First-principles data

Within DFT-r2SCAN, the (1 0 0) surface of monoclinic hafnium titanate (HfTiO4) (C2/m) (10.0 Å thick film) is found to have a calculated direct band gap of 2.523 eV.
An atomically thin sheet of orthorhombic silver(I) nitrite (AgNO2) (Imm2) (thickness of 3 layers) was studied in HSE06@PBE, where its calculated direct band gap equals 2.732 eV.
monoclinic InGaSe2 (Cm) was studied in PBE+D3(BJ), where its calculated direct band gap equals 0.511 eV.
H4MgCdO4 (C2/m) was studied in HSE06@PBE, where its calculated direct band gap equals 4.746 eV.
The (0 1 0) surface of orthorhombic Zn2NCl (Pna2_1) (10.9 Å thick film) was studied in PBE+D3, where its calculated direct band gap equals 2.333 eV. In experiments on bulk Zn2NCl (Pna21), the band gap is 3.21 eV.
The (10-11) surface of ilmenite-type zinc tin trioxide (8.8 Å thick film) was studied in HSE06@PBE, where its calculated direct band gap equals 2.694 eV. Experimentally, bulk ZnSnO3 (R-3) has an optical gap of 3.7 eV (at an unstated temperature, by optical absorption).
Within HSE06+D3(BJ), an atomically thin sheet of 4H-gallium monoselenide (1L) is found to have a calculated direct band gap of 3.049 eV. Experiment gives GaSe (P63mc) a band gap of 3.5 eV (film, 1 layer, 77 K, scanning tunnelling spectroscopy).
Within PBE0, the (010) surface of In3Ga2P3As2 (Imm2) (8.1 Å film) is found to have a calculated direct band gap of 2.540 eV.
Within DFT-PBE, the (1 0 0) surface of monoclinic zirconium titanate (ZrTiO4) (C2/m) (10.1 Å thick film) is found to have a calculated direct band gap of 2.062 eV. Measurements on bulk ZrTiO4 (alloy, Pbcn) find a band gap of 3.65 eV (diffuse reflectance at room temperature).
The (010) surface of In2AlAs2Sb (Imm2) (8.6 Å film) was studied in PBE+D3, where its calculated direct band gap equals 0.877 eV.
Within r²SCAN+rVV10, the (11-20) surface of MgZnO2 (P3m1) (8.2 Å film) is found to have a calculated direct band gap of 2.577 eV. Measurements on MgZnO2 (alloy, P63mc) find a band gap of 4.5 eV (film).
Within DFT-r2SCAN, a slab model of the (110) surface of TiSnS4 (thickness t ≈ 8 Å (ordered-cell indices)) is found to have a calculated direct band gap of 0.856 eV.
orthorhombic InAl2As2Sb (Imm2) was studied in DFT-PBEsol, where its calculated direct band gap equals 0.575 eV.
The (010) surface of SrSO3 (P21/m) (15.7 Å film) was studied in HSE06@PBE, where its calculated direct band gap equals 5.489 eV.
Within PBE0@PBE, the (110) surface of zinc-blende ZnS (F-43m) (17.0 Å film) is found to have a calculated direct band gap of 4.262 eV. In the lab, bulk ZnS (zincblende, F-43m) shows a band gap of 3.7 eV (300 K).
An atomically thin sheet of monoclinic Sc4SeTe5 (Cm) (1L) was studied in HSEsol, where its calculated direct band gap equals 0.982 eV.
Within r²SCAN+rVV10, an atomically thin sheet of rhombohedral BiSbTe3 (R3m) (thickness of 2 layers) is found to have a calculated direct band gap of 0.713 eV.
An atomically thin sheet of monoclinic WMoS2Te2 (Cm) (1L) was studied in DFT-HSE06, where its calculated direct band gap equals 2.040 eV.
Within PBE+D3(BJ), the (11-20) surface of trigonal Ga2PAs (P3m1) (7.8 Å thick film) is found to have a calculated direct band gap of 1.829 eV. As measured, GaP0.5As0.5 (alloy, F-43m) has a smallest direct gap of 2.04 eV (polycrystal, 1e+17 carriers per cm³, 300 K, electroreflectance).
An atomically thin sheet of monoclinic Sn3S5Se (Cm) (thickness of 2 layers) was studied in PBE+D3(BJ), where its calculated direct band gap equals 1.066 eV.
Within DFT-PBEsol, ScTlSe2 (R-3m) is found to have a calculated direct band gap of 0.923 eV.
Within DFT-PBEsol, the (1 1 0) surface of cubic gallium monophosphide (17.3 Å thick film) is found to have a calculated direct band gap of 1.594 eV. In experiments on bulk GaP (zincblende, F-43m), the smallest direct gap is 2.8 eV (Γ15v to Γ1c).
Within HSE06@PBE, an atomically thin sheet of trigonal MoSSe (P-3m1) (thickness of 4 layers) is found to have a calculated direct band gap of 2.216 eV.
Within DFT-PBE, the (1 1 0) surface of cubic boron monoarsenide (F-43m) (13.5 Å thick film) is found to have a calculated direct band gap of 1.638 eV. In the lab, bulk BAs (F-43m) shows a smallest direct gap of 4.12 eV (298 K, ellipsometry).